DFT results

Cd2Zr2P3Cl3 (space group C2/m), [001] axis strained uniaxially by +3% by HSE06@PBE -> computed smallest direct gap 1.553 eV
HfNbV2O8 (space group C2/m), spins ferromagnetic by MS2 (remark: doubtful: it includes the strain energy of another functional's geometry) -> formation energy per atom -2.9 eV per atom
Ga3P2As (space group I-4m2) by r2SCAN meta-GGA -> stiffness matrix element C33 132.6 GPa, stiffness matrix element C44 60.85 GPa, Hill-averaged Poisson ratio 0.245, estimated Vickers hardness (empirical correlation) 7.742 GPa, polycrystalline P-wave velocity 5.778 km/s, transverse elastic wave velocity in the polycrystal 3.356 km/s
KAu3S2 (space group C2/m) by PET-MAD-S 1.6 (machine-learned potential) -> formation energy per atom -0.4 eV per atom
TiAl3N4 (space group Pm) by DFT (PBEsol) -> density of states within about 0.2 eV of the Fermi energy 0.334 states/eV per atom, near-EF spin polarization 78.35 %, highest spin magnetic moment among all atomic sites 0.691 μ_B
MgNiO2 (space group R-3m) by PET-OMat-S (machine-learned potential) -> cell volume per atom 9 Å^3/atom
ScTaCl8 (space group P2), (001) in-plane biaxial strain of +2% by optB88-vdW -> E_strain 2.630 meV atom⁻¹, average in-plane stress (σxx + σyy)/2 (tensile > 0) 0.748 GPa
Cd3S2Se (space group R3) by r2SCAN meta-GGA -> formation energy per atom -0.8 eV per atom
Ir11Ni (space group P-6m2), +2.4% uniaxial strain along [1-100], other dimensions held by optB88-vdW -> computed energy band gap 0.0 eV
SnSi5C6 (space group Cm), (001) in-plane biaxial strain of -2.4% by GFN1-xTB (tight binding) -> hole effective mass (harmonic mean over directions) 1.256 m_e, E_strain 16.70 meV atom⁻¹, average in-plane stress (σxx + σyy)/2 (tensile > 0) -9.840 GPa
LuYO3 (space group P3m1) by GW (G0W0 from PBE) (remark: doubtful) -> computed smallest direct gap 4.418 eV
GaSbSe2Te, sheet, +4.5% biaxial strain in its plane by DFT (PBE) -> softest optical mode frequency at q = 0 (negative if unstable) -37.25 cm⁻¹
Mo2GeO2, sheet by DFT (PBEsol) -> E_vac − EF 4.8 eV
Fe2Co3PtNi2 (space group Pmmm), (001) in-plane biaxial strain of -2% by DFT (PBEsol) -> cell volume per atom 11 Å^3/atom
ScB5N6 (space group P3m1) by DFT-LDA (remark: doubtful) -> density of states within about 0.4 eV of the Fermi energy 0.103 states/eV per atom
Sn2WCrS8, nanosheet, +3% in-plane biaxial strain by DFT (PBEsol) -> computed energy band gap 0.0 eV
CoCu3Al3 (space group Imm2), +2.25% biaxial strain in the (100) plane by DFT (PBEsol) -> maximum distance from Co to its first-shell neighbors 2.721 Å
tungsten diselenide (space group P63/mmc), lattice parameters set to WS2 values by HSE06@PBE -> computed energy band gap 0.9 eV [observed: WSe2 (P63/mmc): band gap = 1.2 eV (n-type)]
Ti3PtSi4 (space group Pm) by DFT-LDA -> density of states within about 0.2 eV of the Fermi energy 0.640 states/eV per atom
AlTaO4 (space group P-4m2) by DFT (PBE) (remark: doubtful) -> electron effective mass 0.83 m_e
RuPdNi2Ge4 (space group Pm) by DFT (PBE) -> cell volume per atom 15 Å^3/atom
tetragonal calcium titanate, [110] axis strained uniaxially by -1% by PET-OMAD-S (machine-learned potential) -> E_strain 0.961 meV atom⁻¹, uniaxial tensile stress (negative in compression) -2.825 GPa
wurtzite HgTe (space group P63mc) by DFT (PBEsol) (remark: doubtful) -> Voigt–Reuss–Hill shear modulus 13.20 GPa, Young's modulus (Voigt–Reuss–Hill average) 35.84 GPa, stiffness matrix element C11 60.28 GPa, stiffness matrix element C12 36.76 GPa, stiffness matrix element C13 27.23 GPa, stiffness matrix element C33 73.01 GPa [observed: HgTe (F-43m): shear modulus = 14.7 GPa, Young's modulus = 39.4 GPa (290 K, Hill average from single-crystal stiffnesses)]
magnesium orthogermanate (space group P-3m1), (0001) in-plane biaxial strain of -0.5% by DFT (PBE) -> computed energy band gap 3.3 eV [observed: Mg2GeO4 (spinel, Fd-3m): optical gap = 5.1 eV (film, spectroscopic ellipsometry)]
ordered In0.5Ga0.5P (space group P3m1) by WC -> computed smallest direct gap 0.605 eV [observed: In0.5Ga0.5P (alloy, F-43m): band gap = 1.85 eV (direct)]
LiZn4PBi2 (space group P4/mmm) by DFT (PBEsol) -> formation energy per atom 0.1 eV per atom
BaMnPBi (space group I4/mmm), [001] axis strained uniaxially by -1.5% by DFT (PBE) (remark: not the ground state) -> average lateral strain 0.339 %
Zn3PSb (space group Pmm2) by DFT-LDA -> density of states within about 0.2 eV of the Fermi energy 0.166 states/eV per atom
NbN (space group Fm-3m) by DFT (PBEsol) (remark: without LO-TO splitting) -> top zone-centre optical mode 409 cm⁻¹
CoNiGe2Si2 (space group R-3m) by SevenNet-l3i5 (machine-learned potential) -> formation energy per atom -0.3 eV per atom
BiSb6 (space group C2/m) by MACE-MPA-0 (machine-learned potential) -> cell volume per atom 31 Å^3/atom
Zn2SbI (space group P-6m2), lattice parameters set to Zn2AsI values by r2SCAN+SOC -> density of states at the Fermi energy 0.284 states/eV per atom, mean magnitude of the group velocity on the Fermi surface 7.823 10⁵ m/s